First-principles data

[GGA-PBEsol] Mg₂ZnCoF₈ (P1̄): net magnetic moment μ = 0.25 μB per atom
[GGA-PBEsol] zirconium disilicide (ZrSi₂) (Cmcm), +2.25% strain along the [100] axis, no transverse cell relaxation: E_strained − E_unstrained = 6.259 meV atom⁻¹, longitudinal stress in uniaxial tension (+) or compression (−) = 5.366 GPa
[HSE] Ta₂Ir₅Co (Amm2) (remark: doubtful: it includes the strain energy of another functional's geometry): ΔH_f = -0.66 eV per atom
[r²SCAN] Mg₂RuCu (P4/mmm), ε_biax = +1% in the (110) plane: electronic density of states near the Fermi level (within about 0.2 eV) = 0.435 states/eV per atom, Fermi-surface average of v_F = 4.739 10⁵ m/s, E_strained − E_unstrained = 1.708 meV atom⁻¹, average in-plane stress (tensile positive) = 1.810 GPa
[WC] NbCo₂Fe (P4/mmm) (remark: not the ground state): electronic density of states near the Fermi level (within about 0.2 eV) = 0.863 states/eV per atom, Fermi-surface average of v_F = 3.173 10⁵ m/s, spin polarization near the Fermi level = -23.20 %, highest spin magnetic moment among all atomic sites = 2.684 μB
[GGA-PBEsol] TaCo₄Ge₅ (P4/mmm): electronic density of states near the Fermi level (within about 0.2 eV) = 0.744 states/eV per atom, spin polarization near the Fermi level = -40.44 %, highest spin magnetic moment among all atomic sites = 0.758 μB
[r²SCAN] MnP-type ZrTe (Pnma): unit cell dimension a = 7.437 Å, b-axis length = 3.811 Å, lattice parameter c = 6.996 Å, calculated density = 7.331 g/cm^3, ⟨d_NN⟩ = 2.885 Å, shortest bond length from Zr to its first coordination sphere = 2.885 Å [expt.: a = 7.391, b = 3.772, c = 6.943 Å (293 K, diffraction, on the paper's own axes)]
[LDA] C₄H₄O₂ (P2₁): calculated energy band gap = 3.46 eV
[MACE-MPA-0 (machine-learned potential)] Li2UO4 (Cmmm) (remark: doubtful: it relaxed to a cell whose proportions differ from the given one's by over 8%): ΔH_f = -2.79 eV per atom [expt.: Li2UO4 (Pnma): formation enthalpy -1968.2 kJ/mol, or -2.9141 eV/atom (298.15 K)]
[PET-OMat-S (machine-learned potential)] YSc₂GaN₄ (Pmmm): average volume per atom = 12.0 Å3/atom
[MACE-MPA-0 (machine-learned potential)] V₂CrIr₉ (P4/mmm) (remark: without LO-TO splitting): highest Γ-point phonon frequency = 222 cm^-1
[HSE] Na₂TiFCl₄ (P4/mmm): calculated density = 2.240 g/cm^3, ⟨d_NN⟩ = 2.475 Å, unit cell dimension a = 6.975 Å, lattice parameter c = 3.880 Å, mean Na-site bond distance (CN = 16) = 3.488 Å
[PET-MAD-S 1.6 (machine-learned potential)] Rh₄CuZnGa₂ (P4/mmm): average volume per atom = 13.2 Å3/atom
[HSE] NbIr (P4/mmm): average volume per atom = 15.6 Å3/atom [expt.: volume 15.65 Å³/atom (diffraction)]
[r2SCAN+rVV10] Mo₂Pt₂Se₇Te (P3m1) (remark: doubtful: it includes the strain energy of another functional's geometry): ΔH_f = -0.37 eV per atom
[GGA-PBEsol] LiAlSe2 (I-42d), -1.6% uniaxial strain along [100]: calculated energy band gap = 2.93 eV [expt.: unstrained LiAlSe2 (Pna21): band gap 3.6 eV (powder, optical band gap)]
[r2SCAN+D3(BJ)] C₆H₁₈SSi₂ (C2/c), pressure: 4 GPa (remark: doubtful): hole eff. mass (directional harmonic avg.) = 3.100 m_e
[GGA-PBEsol] V₂TaNbO₈ (Cmm2), nonmagnetic calculation: average volume per atom = 10.6 Å3/atom
[GGA-PBEsol] Ba4Mg3Al (P4/mmm): C33 = 27.11 GPa, C44 = 21.28 GPa, isotropic Poisson ratio (VRH) = 0.237, longitudinal wave speed c_L in a polycrystal = 3.199 km s⁻¹, transverse sound velocity v_t of the polycrystalline aggregate = 1.879 km s⁻¹, θ_D from the mean sound velocity = 185.3 K
[optB88-vdW] 1T-tantalum disulfide (P3̄m1): C13 = 15.39 GPa, C33 = 56.32 GPa, C44 = 16.76 GPa, isotropic Poisson ratio (VRH) = 0.226
[HSE] Y₂S₂Te (Immm): calculated energy band gap = 2.62 eV
[r²SCAN] Ru₄GaGe₃ (R3): electronic density of states near the Fermi level (within about 0.2 eV) = 0.448 states/eV per atom
[PET-MAD-S 1.6+D3(BJ) (machine-learned potential)] Zn6SSe2Te3 (Aem2): ΔH_f = -0.71 eV per atom
[MACE-MPA-0 (machine-learned potential)] ZrCu₂Pb (P6₃/mmc): average volume per atom = 17.9 Å3/atom
[r²SCAN] Zr₂InTe₄ (P2/m): ΔH_f = -0.89 eV per atom
[r²SCAN] actinium oxide (Ac₂O₃) (P3̄m1), ε_biax = -2% in the (0001) plane: hole eff. mass (directional harmonic avg.) = 1.175 m_e, E_strained − E_unstrained = 10.50 meV atom⁻¹, average in-plane stress (tensile positive) = -4.581 GPa
[r²SCAN] CoPtSi (P4/nmm): average volume per atom = 12.6 Å3/atom
[r²SCAN] Sc₃TiPd₄ (I4/mmm), ε_biax = +2% in the (001) plane: unit cell dimension a = 4.721 Å, lattice parameter c = 12.71 Å, calculated density = 7.133 g/cm^3, ⟨d_NN⟩ = 2.820 Å, shortest bond length from Pd to its first coordination sphere = 2.804 Å, longest Pd bond length in the first coordination shell = 3.338 Å
[optPBE-vdW] Cs₃RhF₆ (C2/m), uniaxially strained by -2% along [010]: calculated direct gap E_g,dir = 2.265 eV
[EAM (force field)] MoMg₆ (Fm3̄m): polycrystalline shear modulus in the Voigt-Reuss-Hill approximation = 24.05 GPa, E_VRH = 62.52 GPa, C11 = 70.18 GPa, C12 = 43.07 GPa, C44 = 35.29 GPa, isotropic Poisson ratio (VRH) = 0.300
[B3PW91] Pb₂Hg₂ZnTe₅ (I4̄m2), constrained to the Cd₂Hg₂ZnTe₅ lattice: calculated energy band gap = 1.43 eV
[r²SCAN] Mg₂RuGa (P6₃/mmc): unit cell dimension a = 4.326 Å, lattice parameter c = 8.608 Å, calculated density = 5.222 g/cm^3, ⟨d_NN⟩ = 2.675 Å